First-principles data

Task: estimate the DFT (r2SCAN) result for Li2BiNbO6 [P4/m].
Answer: volume 12 Å^3/atom

Q: What does SevenNet-l3i5 (machine-learned potential) give for Pb2ZrTiO6 [Fm-3m] (remark: without LO-TO splitting)?
A: The ω_max(Γ) is 800 cm⁻¹.

Task: estimate the DFT (PBEsol) result for HfTi3N4 [Cmmm].
Answer: unit-cell edge length a 6.055 Å, unit cell dimension b 8.580 Å, c-axis length 3.040 Å, theoretical density 7.951 g cm⁻³, average nearest-neighbour interatomic distance 2.128 Å and shortest center-to-vertex distance in the Hf coordination polyhedron 2.180 Å

Q: What does GW (G₀W₀@PBE) give for wurtzite BN (+2% biaxial strain parallel to (10-10))?
A: The calculated band gap is 6.7 eV.
In experiments on unstrained BN (hexagonal, P63/mmc), the band gap is 6.4 eV (approximate).

Q: What does PET-OMAD-S+D3(BJ) (machine-learned potential) give for ilmenite-type CdSnO3 (+2.4% [0001] uniaxial strain)?
A: The E_strained − E_unstrained is 2.573 meV atom⁻¹ and the applied uniaxial stress (σ > 0 for tension) is 2.737 GPa.

Q: What does DFT (PBE) give for HfTiSi2 [Pmn21]?
A: The maximum distance from Ti to its first-shell neighbors is 2.767 Å.

Q: What does PET-MAD-S 1.6+D3(BJ) (machine-learned potential) give for HgGa2S4 [Fmm2]?
A: The volume is 22 Å^3/atom.
When HgGa2S4 (I-4) is measured, the volume is 22.21 Å³/atom (diffraction).

Task: estimate the DFT (PBEsol) result for Fe5Co4Pd [P4/m] (-0.8% uniaxial strain along [110]).
Answer: volume 11 Å^3/atom

Task: estimate the DFT-LDA result for 2H-WSe2 [P63/mmc] (+3% biaxial strain in the (0001) plane).
Answer: calculated direct gap E_g,dir 1.213 eV
Experiment gives unstrained WSe2 (P63/mmc) a smallest direct gap of 1.62 eV (300 K, piezoreflectance).

Task: estimate the r2SCAN+D3(BJ) result for α-Si3N4 (remark: doubtful: it includes the strain energy of another functional's geometry).
Answer: formation energy -1.4 eV per atom
In the lab, it shows a formation enthalpy of -850.9 kJ/mol (α).

Task: estimate the DFT (r2SCAN) result for Bi2Mn2Al2O9 [Pbam].
Answer: magnetization M 0.0 μ_B/atom

Q: What does MACE-MPA-0 (machine-learned potential) give for GeHf3O8 [P2/m]?
A: The formation energy is -3.2 eV per atom.

Q: What does DFT (PBEsol) give for hexagonal-diamond Ge [P63/mmc] (+3.6% shear strain between [11-20] and [0001])?
A: The wavenumber of the lowest-lying optical phonon at the Brillouin zone centre (negative if imaginary) is 48.38 cm⁻¹.

Task: estimate the DFT (PBEsol) result for Pb6HgZnSe8 [P2/m] (remark: doubtful: it includes the strain energy of another functional's geometry).
Answer: formation energy -0.4 eV per atom

Task: estimate the DFT (PBEsol) result for rutile-type CoF2 (remark: not the ground state).
Answer: max. atomic spin moment m_s 2.695 μ_B
Experimentally, it has an ordered moment of 2.57 μB (for Co, at a low temperature).

Task: estimate the DFT (PBEsol) result for Li2CdSiSe4 [I-4] (+1.2% biaxial strain parallel to (001)).
Answer: directionally averaged hole effective mass (harmonic mean) 0.838 m_e, E_strained − E_unstrained 0.613 meV atom⁻¹ and mean in-plane stress σ_∥ (positive = tensile) 0.361 GPa

Task: estimate the RPBE result for fcc Pt.
Answer: elastic constant C44 58.39 GPa, Poisson's ratio (Voigt–Reuss–Hill average) 0.398, longitudinal wave velocity of the polycrystalline aggregate 3.830 km/s, polycrystalline transverse sound velocity 1.576 km/s and Debye temperature derived from elastic moduli 211.3 K
Experiment gives it a C44 of 76.5 GPa (fcc), a Poisson's ratio of 0.39, a longitudinal speed of sound of 4.08 km/s (ultrasonic), a transverse speed of sound of 1.67 km/s (298 K) and a Debye temperature of 240 K (calorimetric, low-temperature limit).

Q: What does SCAN give for Ga2BAl3N6 [P31m] (+2% biaxial strain parallel to (0001))?
A: The calculated direct gap E_g,dir is 3.414 eV.

Task: estimate the PBE+D2 result for RuCoNi2 [R-3m] (remark: doubtful: it includes the strain energy of another functional's geometry).
Answer: formation energy 0.1 eV per atom

Task: estimate the WC result for chalcopyrite CuAlSe2.
Answer: calculated direct gap E_g,dir 0.870 eV
Experiment gives it a band gap of 2.67 eV (direct).

Task: estimate the HSE06@PBE result for SnGeSi2O8 [C2] (-1.5% biaxial strain in the (001) plane).
Answer: calculated band gap 5.2 eV

Task: estimate the MS2 result for CoNi2Si6 [I4/mmm].
Answer: near-Fermi-level density of states (DOS, window half-width ≈ 0.2 eV) 0.139 states/eV per atom

Q: What does DFT-LDA give for YCd2Si2 [P-3m1]?
A: The calculated band gap is 0.0 eV.

Task: estimate the DFT (PBEsol) result for TaPbSe2 [P-6m2] (uniaxial [11-20] strain of -3%, laterally clamped) (remark: without LO-TO splitting).
Answer: ω_max(Γ) 289 cm⁻¹

Q: What does DFT (PBEsol) give for HfSiO4 [P-6m2] ((10-10) biaxial strain, ε_∥ = +2%, ε_⊥ = 0)?
A: The E_strained − E_unstrained is 13.15 meV atom⁻¹ and the mean in-plane stress σ_∥ (positive = tensile) is 4.423 GPa.

Task: estimate the DFT (PBEsol) result for SbGaS3 [R3c] (at 0.5 GPa).
Answer: volume 21 Å^3/atom

Q: What does DFT (r2SCAN) give for wurtzite ZnSe?
A: The temperature of fusion (T_fus) is 1673 K.
Experiment gives it a melting point of 1793 K (wurtzite).

Q: What does DFT-LDA give for Sc3Al2N5 [Immm] ([100], [001] shear strain component = +3%)?
A: The calculated direct gap E_g,dir is 0.987 eV.

Task: estimate the MACE-MPA-0 (machine-learned potential) result for Cd5S3Se2 [R-3m].
Answer: formation energy -0.5 eV per atom

Task: estimate the PBE+D3(BJ) result for a two-dimensional (2D) nanosheet of Ga4TeSSe2 (remark: doubtful).
Answer: ionization potential (IP) 5.4 eV

Task: estimate the DFT (PBEsol) result for Ta3WMo4N4 [P4mm] (+0.75% biaxial strain in the (001) plane).
Answer: near-Fermi-level density of states (DOS, window half-width ≈ 0.4 eV) 0.324 states/eV per atom, E_strained − E_unstrained 2.662 meV atom⁻¹ and mean in-plane stress σ_∥ (positive = tensile) 4.768 GPa

Q: What does GLLB-SC give for monoclinic InGaO3 [C2/m] (at 5 GPa)?
A: The calculated band gap is 3.8 eV.
Experimentally, InGaO3 (β-Ga2O3 type, C2/m) at ambient pressure has a band gap of 3.3 eV (approximate).